[GGA-PBE] WAlBi (I4mm): elastic Debye temperature = 323.0 K
[PBE+D3(BJ)] B2 LaHg, V_{Hg}^{0} center, 32-atom cell (remark: doubtful): density of states within about 0.4 eV of the Fermi level = 1.196 states/eV per atom
[PET-MAD-S 1.6+D3(BJ) (machine-learned potential)] ScGa3C3 (P6_3/mmc), H_{i}^{0} center, 56-atom cell, from the pure elements: defect formation energy = 0.44 eV
[GGA-PBE] famatinite-type Cu3AsSe4, Ge_{As} center, 1 in 4: substitution energy = -0.87 eV
[vdW-DF-cx] NbCrN (P4/nmm), (100) surface, 7.5 Å film (remark: doubtful: the cells may be in different spin or electronic states, so their differences needn't come from the stated change): work function = 3.67 eV
[GGA-PBE] tetragonal AgGaS2, (110) slab, 4.1 Å film: ionization potential = 6.29 eV
[LDA] MnFePBr (Pmm2), sheet, 2 layers (remark: doubtful): work function = 5.28 eV
[r2SCAN+D3(BJ)] BaSnF4 (P4/nmm), sheet, 2 layers: ionization potential = 5.90 eV
[BLYP] β-Si3N4 (P63/m), neutral Si vacancy, 28-atom cell, N-rich (remark: doubtful: it includes the strain energy of another functional's geometry): defect formation energy = 7.88 eV
[revPBE] NiAl5 (Cmmm), (100) slab, 3.9 Å film: theoretical band gap = 0.00 eV
[GGA-PBE] CaCrO4 (I41/amd), (110) surface, 7.8 Å film (remark: doubtful): ionization potential = 7.41 eV
[GGA-PBEsol] K4NaCl5 (I4/m), (001) surface, 12.3 Å film: surface energy = 0.13 J/m²
[GGA-PBEsol] Ga3In2Sb5 (R3m), (11-20) slab, 4.4 Å film: theoretical smallest direct gap = 1.263 eV [measured: bulk Ga0.6In0.4Sb (alloy, F-43m): band gap = 0.4 eV (polycrystal, 300 K, electrical and optical)]
[GGA-PBE] Pd2HgCoO4 (C2/m), (100) surface, 17.7 Å film: work function = 3.84 eV
[rev-vdW-DF2] Ta2NbSi6 (C222), (001) slab, 19.7 Å film: work function = 4.54 eV
[SevenNet-l3i5 (machine-learned potential)] W2MoSi6 (C222) (remark: without LO-TO splitting): top optical phonon = 350 cm⁻¹
[LDA] Ga3PAsSb (P3m1), Si_{Ga} center (next to 1 As and 3 P), 1 in 12 (remark: doubtful): net spin moment of the cell = 0.000 μB, largest spin moment on one atom = 0.000 μB
[GGA-PBEsol] MgSn4GeO6, two-dimensional crystal: theoretical band gap = 2.43 eV
[LAK] sphalerite-type CdSe, (110) slab, 8.8 Å film: ionization potential = 6.10 eV [measured: CdSe (wurtzite, P63mc): ionisation energy = 6.62 eV ((110) face, photothreshold)]
[HSE06] SnSi5 (P3m1), (11-20) slab, 4.0 Å film, hydrogen-capped: electron affinity = 2.72 eV
[SevenNet-0+D3(BJ) (machine-learned potential)] BaSrTiSnO6 (Pmmm): shear modulus (Hill average) = 92.44 GPa, Young's modulus (Hill average) = 231.5 GPa, highest zone-centre vibration of the computed cell = 745.6 cm⁻¹
[GGA-PBE] HfTiW2O8 (P1) (remark: doubtful: it includes the strain energy of another functional's geometry): energy of formation = -2.37 eV per atom
[PBE+U] Mg3Zn2CdO6 (P31m), Li_{Zn} center, 1 in 6: theoretical widest gap near the Fermi level = 2.012 eV, theoretical gap between filled and empty levels = 0.000 eV
[rev-vdW-DF2] alpha-GeSe (Pnma), sheet, 1 layer: theoretical band gap = 1.13 eV [measured: GeSe (Pnma): band gap = 1.26 eV (nanostructure, 4 layers, diffuse reflectance)]